Ru2MoSi [No. 123] was studied in AM05, where its density of states within about 0.4 eV of the Fermi level equals 0.607 states/eV per atom.

Cd2Ca3 [No. 164] was studied in DFT-PBEsol (remark: without LO-TO splitting), where its highest zone-center phonon frequency equals 179 cm⁻¹.

Within DFT-HSE06, ordered W0.5Mo0.5Si [No. 44] is found to have a lowest optical phonon at the zone centre (negative if imaginary) of 126.5 cm⁻¹.

LuInRb2S4 [No. 10] (lattice parameters set to Rb2InScS4 values) was studied in DFT-PBEsol, where its static dielectric constant equals 13.

CoMnB [No. 46] was studied in DFT-PBEsol, where its Poisson's ratio (Hill average) equals 0.275, its longitudinal speed of sound in a polycrystal equals 7.638 km/s, its transverse speed of sound in a polycrystal equals 4.257 km/s and its elastic Debye temperature equals 689.6 K.

Within DFT-r2SCAN, Cs2AsOF5 [No. 107] is found to have a volume of 20 Å³ per atom.

Ba2CuO3 [Immm] (+1% uniaxial strain along [001]) was studied in PET-MAD-S 1.6 (machine-learned potential), where its lowest optical phonon at the zone centre (negative if imaginary) equals 91.91 cm⁻¹.

Within DFT-r2SCAN, MgCdSn2Sb4 [I-4] is found to have a formation energy of -0.2 eV per atom.

LiCuGa2Se2S2 [C2] (-1.2% biaxial strain in the (010) plane) was studied in DFT-r2SCAN, where its volume equals 20 Å³ per atom.

Within SevenNet-l3i5 (machine-learned potential), ordered Mg0.25Hg0.75S [No. 12] (remark: without LO-TO splitting) is found to have a highest zone-center phonon frequency of 327 cm⁻¹.

AgKTe [No. 187] was studied in vdW-DF3-opt2, where its elastic constant C33 equals 29.10 GPa, its elastic constant C44 equals 9.18 GPa, its Poisson's ratio (Hill average) equals 0.275, its longitudinal speed of sound in a polycrystal equals 3.125 km/s, its transverse speed of sound in a polycrystal equals 1.740 km/s and its elastic Debye temperature equals 182.1 K.

Within GAM, TiHfGeSi3 [No. 5] is found to have a volume of 14 Å³ per atom.

Within DFT (LDA), Fe2Sr2OSe2F2 [No. 139] (at 12 GPa) is found to have a net magnetic moment of 0.8 μB per atom.

CaN2Cl2 [No. 12] (biaxially strained by +2.4% in the (001) plane) was studied in r2SCAN+rVV10, where its volume equals 26 Å³ per atom.

CoPt [P4/nmm] was studied in DFT-PBEsol, where its volume equals 13 Å³ per atom. In experiments on CoPt (P4/mmm), the volume is 13.34 Å³/atom (diffraction).

Within DFT-HSE06, Sc2GaN3 [Pmmm] is found to have a volume of 11 Å³ per atom.